Calculated properties

formula & space group & system & theory & calculated E$_{g}$^dir [eV] & measured \\
\hline
wurtzite GaP & P63mc & - & HSE06@PBE & 2.254 & GaP (P63mc): band gap = 2.19 eV (nanostructure, film, 10 K, photoluminescence excitation) \\
ordered ZnS$_{0.5}$Se$_{0.5}$ & Cm & - & PBEsol & 1.561 & - \\
zinc metasilicate & Ibam & Ibam starting geometry & HSE06+D4 & 5.421 & - \\
wurtzite-derived magnesium germanium nitride & - & +3% biaxial strain parallel to (001) & PBE0@PBE & 4.207 & MgGeN2 (Pna21): band gap = 4.28 eV (film, optical transmittance) \\